DFT results

intermetallic Fe<sub>2</sub>RhCo in #225 by MACE-MPA-0 (machine-learned potential) → modulus of rigidity (Hill average) 85.77 GPa, Hill Young's modulus E<sub>H</sub> 227.2 GPa, single-crystal elastic constant C11 279.8 GPa, single-crystal elastic constant C12 183.8 GPa, single-crystal elastic constant C44 126.5 GPa, Poisson's ratio (Voigt–Reuss–Hill average) 0.325
Pb2SSe in P4/mmm, (110) surface, 8.9 Å film by LDA → mean nearest-neighbor separation 2.869 Å, height difference between the highest and lowest nuclei in the film 5.885 Å, minimum nearest-neighbour distance 2.792 Å
LaSiGeNbO<sub>8</sub> in #119 by PBEsol → orientationally averaged electronic relative permittivity ε<sub>r</sub>,∞ 4.724, orientationally averaged refractive index in the long-wavelength limit 2.174, birefringence (n<sub>e</sub> − n<sub>o</sub>) 0.141
CdZrCSe in #156, substitutional Hf impurity at the Zr site, 1/9 substitution by PBE → a 4.030 Å, lattice parameter c 6.630 Å, average distance from the dopant atom to the nearest neighboring atom 1.979 Å, relative variation of the volume per atom 0.032 %
CsBC<sub>7</sub> in #38, neutral O at an interstitial site, 36-atom supercell, elemental reference states by WC (remark: doubtful: it includes the strain energy of another functional's geometry) → defect formation enthalpy ΔH<sub>f</sub> 0.33 eV
magnesium aluminum boride (MgAlB<sub>4</sub>) in #71, (100) slab, 9.1-Å-thick slab by r2SCAN → work function φ 4.68 eV
ordered Ga<sub>1.5</sub>Al<sub>0.5</sub>O<sub>3</sub> in #8, neutral O vacancy defect (site 4 of 6), 30-atom supercell, elemental reference states by optB88-vdW (remark: doubtful: it includes the strain energy of another functional's geometry) → defect formation enthalpy ΔH<sub>f</sub> 6.25 eV
Na<sub>2</sub>Li<sub>2</sub>Ta<sub>3</sub>NbO<sub>12</sub> in #146 by MACE-MPA-0 (machine-learned potential) → single-crystal elastic constant C44 55.93 GPa, highest Gamma-point phonon wavenumber of the calculated cell 910.3 1/cm, Poisson's ratio (Voigt–Reuss–Hill average) 0.233, polycrystalline longitudinal sound velocity 5.382 km/s, transverse sound velocity v<sub>t</sub> of the polycrystalline aggregate 3.175 km/s, elastic Debye temperature θ<sub>D</sub> 460.4 K
orthorhombic PtSi in #62, (001) slab, 11.9-Å-thick slab by PBEsol → work function φ 4.77 eV [experiment: PtSi (Pnma): work function = 5.4 eV (approximate mid-value of reported values)]
intermetallic CoPd in #123 by PBE → DOS within ~0.4 eV of E<sub>F</sub> 1.197 states/eV per atom, near-E<sub>F</sub> spin polarization -76.45 %, largest local spin magnetic moment μ<sub>spin</sub> 1.879 μB [experiment: CoPd (alloy, Fm-3m): ordered moment = 2 μB (for Co, neutron diffuse scattering)]
Ti<sub>4</sub>MoW<sub>3</sub>C<sub>4</sub>N<sub>4</sub> in #156 by MACE-MPA-0 (machine-learned potential) → modulus of rigidity (Hill average) 72.90 GPa, Hill Young's modulus E<sub>H</sub> 201.8 GPa, single-crystal elastic constant C11 490.4 GPa, single-crystal elastic constant C12 194.3 GPa, single-crystal elastic constant C13 181.2 GPa, single-crystal elastic constant C33 520.8 GPa
Mg5S3Te2 in I-4m2, (100) surface, 8.6 Å film by HSE06 → E<sub>vac</sub> − E<sub>CBM</sub> 3.02 eV
zinc oxide (ZnO), film, in (10-10) orientation,, thickness of about 14 Å, with substitution of the outermost Zn by Ni by PBE → mean nearest-neighbor separation 1.948 Å, thickness d from the bottommost to the topmost atom 12.12 Å, shortest interatomic distance between a substituted site and the remainder of the film 1.820 Å
3C-SiC, (110) slab, 4.6 Å thick hydrogen-passivated film by revPBE (remark: doubtful: it includes the strain energy of another functional's geometry) → surface energy γ relative to the bulk crystal and gas-phase H<sub>2</sub> -0.104 J/m2
ordered GaP<sub>0.875</sub>Sb<sub>0.125</sub> in #8 by PBE+D3(BJ) → volume per atom 21.5 Å³/atom
L12 TiCo3 in Pm-3m by PBEsol → volume per atom 11.1 Å³/atom [experiment: volume = 11.80 Å³/atom (diffraction)]
wurtzite ZnTe, (10-10) slab, 11.3-Å-thick slab by PBE0@PBE → computed band gap 3.09 eV [experiment: ZnTe (P63mc): band gap = 2.3 eV (nanostructure, micro-photoluminescence of single nanowires at room temperature)]
Ta3NbC4 in P-6m2, neutral Nb vacancy, 32-atom cell, from the pure elements by r2SCAN → defect formation enthalpy ΔH<sub>f</sub> 4.21 eV
defect chalcopyrite ZnIn<sub>2</sub>Se<sub>4</sub> by PBEsol → computed largest energy gap near the Fermi level 0.915 eV, computed HOMO-LUMO gap 0.915 eV [experiment: band gap = 1.74 eV (thiogallate, 300 K, indirect, optical)]
chalcopyrite CdGeAs<sub>2</sub>, (110) slab, 8.4-Å-thick slab by MS2 (remark: doubtful: it includes the strain energy of another functional's geometry) → surface energy 0.55 J/m2
Al<sub>6</sub>Sb<sub>5</sub>As in #6, neutral Sb vacancy defect (site 4 of 5), calculated in a cell of 24 atoms by HSE06 → computed HOMO-LUMO gap 0.000 eV
aluminum vanadium nitride (Al<sub>3</sub>V<sub>3</sub>N<sub>8</sub>) in #174 by PBE (remark: doubtful) → DOS within ~0.4 eV of E<sub>F</sub> 0.160 states/eV per atom
magnesium calcium chloride (Mg<sub>2</sub>CaCl<sub>6</sub>) in #12, atomically thin sheet, 2 layers thick by PBE+D3(BJ) → VBM depth below vacuum 8.12 eV
niobium titanium carbide (NbTi<sub>3</sub>C<sub>4</sub>) in #166, substitutional Cl impurity at the C site (next to 6 Ti), 1/16 substitution by SCAN (remark: doubtful: it includes the strain energy of another functional's geometry) → ΔE<sub>sub</sub> 0.88 eV
Hf2Ta2NbC5 in Cm by PBEsol → DOS within ~0.4 eV of E<sub>F</sub> 0.277 states/eV per atom
Bi<sub>2</sub>TeI in #166, substitutional P impurity at the Te site, 1/8 substitution by LDA → ΔE<sub>sub</sub> 0.89 eV
ordered Si<sub>0.5</sub>Ge<sub>0.375</sub>Sn<sub>0.125</sub> in #156, neutral Sn vacancy defect, calculated in a cell of 32 atoms by PBE → average outward movement of the atoms coordinating the defect site -0.464 Å, maximum atomic displacement in the host lattice 0.612 Å
NaLiBa<sub>2</sub>Ca<sub>4</sub>N<sub>2</sub> in #38 by PET-OMAD-S (machine-learned potential) → highest Gamma-point phonon wavenumber of the calculated cell 504.3 1/cm, formation energy referenced to the P-6m2 phases of NaLiBa<sub>6</sub>N<sub>2</sub> and NaLiCa<sub>6</sub>N<sub>2</sub> 8.980 meV/atom
BaAlSiH in P3m1, Zn substituting for Al, under +0.5% of biaxial strain in the (0001) plane (on the ordered crystal's own axes), 1 in 9 by HSE06 (remark: doubtful: the step to a band edge, which was taken from another method's bands, may not hold here) → computed largest energy gap near the Fermi level 0.500 eV, computed HOMO-LUMO gap 0.500 eV
ordered WGe<sub>0.8</sub>Si<sub>1.2</sub> in #1, neutral Ge vacancy defect (site 1 of 4), 30-atom supercell, elemental reference states by PBE (remark: doubtful: it includes the strain energy of another functional's geometry) → defect formation enthalpy ΔH<sub>f</sub> 0.93 eV
zinc-blende AlP in #216 by SCAN → computed largest energy gap near the Fermi level 1.926 eV, computed HOMO-LUMO gap 1.926 eV [experiment: band gap = 2.45 eV (300 K, indirect absorption edge)]
magnesium indium antimonide (Mg<sub>4</sub>InSb) in #166, (11-20) slab, 9.5-Å-thick slab by PBEsol → mean nearest-neighbor separation 2.818 Å, height difference between the highest and lowest nuclei in the film 7.702 Å, minimum nearest-neighbour distance 2.749 Å